We ran r²SCAN+rVV10 on trigonal Li2Sr2AlN3 (P3m1) and found that its volume is 13.0 Å³/atom.
When tetragonal Na2BaTiO4 (I-42m) is calculated with r²SCAN, the volume is 15.2 Å³/atom.
We ran r²SCAN on CaSm3C (Pm-3m) and found that its volume is 28.9 Å³/atom.
We ran r²SCAN on orthorhombic SrPdIn4 (Cmcm) and found that its volume is 24.7 Å³/atom.
Measurements on Li2AgSn (F-43m) find a volume of 17.58 Å³/atom (diffraction). We ran r²SCAN on cubic Li2AgSn (F-43m) and found that its volume is 17.5 Å³/atom.
We ran r²SCAN+U on orthorhombic Ba3MnO4 (Immm) and found that its volume is 20.9 Å³/atom.
We ran r²SCAN on cubic Si3P2H6 (I213) and found that its volume is 22.2 Å³/atom.
When rhombohedral KNi3Be2Sb2 (R-3m) is calculated with r²SCAN+rVV10, the volume is 16.8 Å³/atom.
When orthorhombic Cr2NbVO8 (Imm2) is calculated with r²SCAN+U, the volume is 10.3 Å³/atom.
We ran r²SCAN on Y2Fe15Ga2 (R-3m) and found that its volume is 14.0 Å³/atom.
We ran r²SCAN on G-phase Mn6Ni16Ge7 and found that its volume is 12.4 Å³/atom.
When orthorhombic CrBeSi (Fdd2) (spin-restricted) is calculated with r²SCAN, the volume is 10.6 Å³/atom.
When monoclinic Fe3O5 (C2/c) is calculated with r²SCAN, the volume is 10.1 Å³/atom.
When tetragonal Re2BeSi3 (P4mm) is calculated with r²SCAN, the volume is 12.3 Å³/atom.
We ran r²SCAN+rVV10 on CuNb3Se6 (P6322) and found that its volume is 20.6 Å³/atom.
We ran r²SCAN+rVV10 on orthorhombic K2CoAs2 (Cmcm) and found that its volume is 27.5 Å³/atom.